We ran LAK on zinc-blende AlAs in F-43m (-1% biaxial strain in the (001) plane) and found that its energy relative to the unstrained cell is 1.892 meV/atom and its mean in-plane stress, positive in tension is -1.286 GPa. When ideal beta-cristobalite GeO₂ in Fd3̄m is calculated with WC (remark: doubtful), the hole mass (harmonic mean over directions) is 1.919 m_e. When TiSiO4 in Cmmm (-0.8% biaxial strain in the (001) plane) is calculated with GW (G0W0@LDA), the calculated smallest direct gap is 2.799 eV. We ran r²SCAN on TaSi₂ in P6/mmm (remark: doubtful: it includes the strain energy of another functional's geometry) and found that its energy relative to the P6222 structure is 530.0 meV/atom. In the lab, unstrained ZnAl2O4 (Fd-3m) shows a volume of 9.44 Å³/atom (diffraction). We ran GGA-PBEsol on ZnAl₂O₄ spinel in Fd3̄m (-1.2% biaxial strain in the (001) plane) and found that its volume is 9.4 Å³/atom. When Re3Co3Pt2 in P-6m2 (+2.25% shear strain between [11-20] and [0001]) is calculated with GGA-PBEsol, the mean distance to the nearest neighbour is 2.562 Å, the shortest distance from Pt to its first shell of neighbours is 2.589 Å and the longest distance from Pt to its first shell of neighbours is 2.693 Å. When Ta₂VN₃ in P6̄ (-0.75% biaxial strain in the (0001) plane) is calculated with DFT-LDA, the energy relative to the unstrained cell is 2.692 meV/atom and the mean in-plane stress, positive in tension is -5.456 GPa. We ran r²SCAN on ScBiAl₂O₆ in R3 (+1% biaxial strain in the (0001) plane) and found that its hole mass (harmonic mean over directions) is 1.611 m_e, its energy relative to the unstrained cell is 2.810 meV/atom and its mean in-plane stress, positive in tension is 4.609 GPa. We ran SevenNet-l3i5 (machine-learned potential) on CoPdGe in P6̄2m and found that its elastic constant C44 is 51.78 GPa. We ran GGA-PBEsol on C₂Si in P3m1 and found that its shear modulus (Hill average) is 206.5 GPa, its Young's modulus (Hill average) is 485.2 GPa, its elastic constant C11 is 512.3 GPa, its elastic constant C12 is 126.1 GPa and its elastic constant C13 is 70.99 GPa. Experiment gives Nb2O5 (C2/c) a volume of 11.91 Å³/atom (diffraction). When Nb2O5 in Pbam is calculated with GGA-PBEsol, the volume is 17.3 Å³/atom. We ran WC on LaScAlN₃ in P3m1 (remark: doubtful: it includes the strain energy of another functional's geometry) and found that its energy of formation is -1.54 eV/atom. When CuNbO3 in R-3c is calculated with DFT-LDA, the mean electron mass is 0.51 m_e. We ran DFT-LDA on rock salt ZrS in Fm3̄m and found that its bulk modulus is 156 GPa. When Ta₃VB₄ in Pm is calculated with GGA-PBE, the energy of formation is -0.79 eV/atom. When Mn2PBr in R3m is calculated with r²SCAN (remark: not the ground state), the calculated band gap is 0.00 eV. When BaAl₂ZrO₆ in P4/mmm is calculated with r²SCAN, the lattice constant a is 3.744 Å, the lattice constant c is 7.462 Å, the density is 6.008 g/cm³ and the mean distance to the nearest neighbour is 1.998 Å. As measured, unstrained CaZn2Sb2 (P-3m1) has a = 4.441 Å. When CaZn₂Sb₂ in P3̄m1 (-1.5% biaxial strain in the (0001) plane) is calculated with DFT-LDA, the lattice constant a is 4.304 Å, the lattice constant c is 7.328 Å, the density is 5.853 g/cm³, the mean distance to the nearest neighbour is 2.723 Å, the shortest distance from Zn to its first shell of neighbours is 2.627 Å and the longest distance from Zn to its first shell of neighbours is 2.735 Å. We ran revPBE on Ba₂ZrNbO₆ in P4/mmm (-3% uniaxial strain along [001]) and found that its volume is 14.6 Å³/atom. When AuCuAl₄ in Cccm is calculated with GGA-PBEsol, the energy of formation is -0.22 eV/atom. As measured, Al2Pt (Fm-3m) has a formation enthalpy of -252 kJ/mol (quoted from the de Boer and Pretorius compilations). When Al2Pt in I4/mcm is calculated with GGA-PBEsol, the energy of formation is -0.69 eV/atom. When Ga2B3N3P2 in Cm (at 10 GPa) is calculated with GGA-PBEsol, the mean electron mass is 0.40 m_e. When half-Heusler TiPtGe in F4̄3m is calculated with GW (G0W0@PBE), the calculated smallest direct gap is 2.129 eV. We ran PET-OMAD-S (machine-learned potential) on AuAg₉In₂ in Cmmm (+1.2% biaxial strain in the (001) plane) and found that its volume is 17.5 Å³/atom.